DFT results

When Ir3Ge5 (P21/c) is calculated with r2SCAN, the average volume per atom is 16.5 A^3/atom.
When Ba2Bi3 (Immm) is calculated with PBEsol, the intrinsic resistivity at 300 K is 82.2 uOhm cm.
We ran r2SCAN on YCu2Si2 (I4/mmm) and found that its formation energy is -0.63 eV/atom.
We ran r2SCAN+rVV10 on a (11-1) slab of Cl4MnNa (P2/c) and found that its ionisation energy is 7.40 eV.
We ran r2SCAN+rVV10 on InNiY (P-62m) and found that its average volume per atom is 19.8 A^3/atom.
We ran r2SCAN on PaZr (P4/mmm) and found that its ρ_calc is 11.07 g/cm3, its signed distance to the hull of all other phases (positive above) is 135 meV per atom, its crystal binding energy relative to isolated atoms is 5.90 eV/atom and its total DOS at the Fermi energy is 1.68 per eV per atom.
We ran r2SCAN on HfN2Sc2 (Immm) and found that its bulk modulus K is 168 GPa.
When the (001) surface of PdSeS (P212121) is calculated with r2SCAN+rVV10, the surface formation energy is 0.24 J/m2.
When LiO2Sc (R-3m) is calculated with r2SCAN, the ρ_calc is 3.44 g/cm3, the signed distance to the hull of all other phases (positive above) is 44 meV per atom and the crystal binding energy relative to isolated atoms is 6.03 eV/atom.
We ran HSE06 on Mn5Na4O12 (C2/c) and found that its calculated smallest direct band-gap energy Eg,dir is 3.04 eV.
When a (211) slab of AlBeTa4 (P4/mcc) is calculated with r2SCAN, the workfunction is 4.45 eV.
When Al2Fe5Ga (I4/mmm) is calculated with r2SCAN, the average volume per atom is 12.5 A^3/atom.
When Ac2Cu (C2/m) is calculated with Ziman's formula (on r2SCAN's electron-phonon coupling, with PBEsol's spin-orbit correction), the (1/ρ)(dρ/dT) of the phonon-limited resistivity at 300 K in r2SCAN with any SOC correction is 0.338 % per K.
We ran r2SCAN+U on cubic O3SrV and found that its bulk modulus K is 194 GPa.
When Ga2SbSc5 (I4/mcm) is calculated with r2SCAN+rVV10, the formation energy is -0.74 eV/atom.
We ran HSEsol on wurtzite MgTe and found that its electronic contribution to the dielectric constant is 5.04, its lowest optical phonon frequency ω_opt(Γ) is 40 1/cm and its maximum zone-center phonon frequency with LO-TO splitting is 292 1/cm.
When Ga2SnTe (I-42d) is calculated with Boltzmann equation in r2SCAN, the relative coherence contribution to the lattice thermal conductivity at 300 K (BTE, r2SCAN) is 1.45 %, the κph anisotropy ratio (max/min, 300 K, r2SCAN-BTE) is 1.13, the lowest principal lattice thermal conductivity at 300 K from the phonon Boltzmann equation with r2SCAN force constants is 8.15 W/mK, the mean fractional phonon linewidth at T = 300 K from r²SCAN Boltzmann transport calculations is 1.14 % and the lattice thermal conductivity (κxx + κyy + κzz)/3 at 300 K (r2SCAN, BTE) is 8.84 W/mK.
When As2Ba2MnO2Zn2 (I4/mmm) is calculated with phonons alone in PBEsol, with the spins held in order, at 300 K, the electron-phonon resistivity ρe-ph at T = 300 K is 64.43 uOhm cm.
We ran r2SCAN on NbCrSi (P-62m) and found that its shear modulus G is 113 GPa and its Young's modulus E is 279 GPa.
We ran r2SCAN+rVV10 with independent particles and HSE06's gap, at 589 nm on ordered Mg0.75Cd0.25Se (P-43m) (gap: HSE06, wavelength: 589, thickness: 500) and found that its refractive index at 589 nm (for photon energies below the direct gap) is 2.28 and its optical birefringence at λ = 589 nm (provided ħω is below the direct bandgap) is 0.000.
We ran r2SCANh on orthorhombic perovskite InLaO3 and found that its average volume per atom is 14.0 A^3/atom. Experiment gives InLaO3 (Pnma) a volume of 13.97 Å³/atom (295 K, diffraction).
We ran r2SCAN, with independent particles on ordered PrTe0.75Se0.25 (Pm-3m) and found that its k (film, λ = 365 nm) is 0.63 and its thin-film refractive index (n) at λ = 365 nm is 2.53.
When O8Sr2V3 (C2/m) (temperature: 300, mass of: Sr, mass: 40.1) is calculated with Boltzmann equation in r2SCAN+U, with Sr's mass set to 40.1, the average phonon linewidth-to-frequency ratio at 300 K from the r2SCAN+U Boltzmann transport equation with the mass of one element modified is 8.50 %.
When CFe6Ga2 (P4/mmm) is calculated with r2SCAN, the color coordinate difference a* − b* is -1.6.
We ran r2SCAN+rVV10 on BiSbTe3 (R3m) and found that its ρ_calc is 6.95 g/cm3, its signed distance to the hull of all other phases (positive above) is 2 meV per atom and its crystal binding energy relative to isolated atoms is 2.74 eV/atom.
When KGe (I41/acd) is calculated with r2SCAN, the net magnetization is 0.00 μB per atom.
We ran HSE06 on BiCuO2 (P2_1/m) and found that its calculated Eg is 1.83 eV.
We ran Boltzmann equation in r2SCAN, with Ag's mass set to 300 on Ag2CrO2 (P-3m1) (temperature: 300, mass of: Ag, mass: 300.0) and found that its mean relative phonon linewidth at 300 K (BTE, r2SCAN, one element's mass changed) is 2.12 %, its wave-like tunneling fraction of the lattice thermal conductivity at 300 K from the Boltzmann transport equation in r2SCAN with the mass of one element altered is 0.36 %, its r2SCAN BTE 4ph share of heat-carrying phonon scattering at T = 300 K with mass substitution on one element is 9.1 % and its phonon mean free path at 50% cumulative lattice thermal conductivity at 300 K (BTE, r2SCAN, one element's mass changed) is 35.5 nm.
We ran HSEsol on CaGa2SnAs4 (I-42m) and found that its net magnetization is 0.00 μB per atom.
We ran an optimally tuned hybrid with spin-orbit coupling on GaNO2Zn2 (Cmc2_1) and found that its calculated Eg is 3.06 eV.
When Hf4N6Zr (Cmcm) is calculated with Meep, on r2SCAN, the photomask dense-line image contrast is 99.6 % and the reticle-induced offset in best focus between two pitches is 9.7 nm.
We ran r2SCANh on AgAlCd2S4 (I-42m) and found that its calculated Eg is 2.46 eV.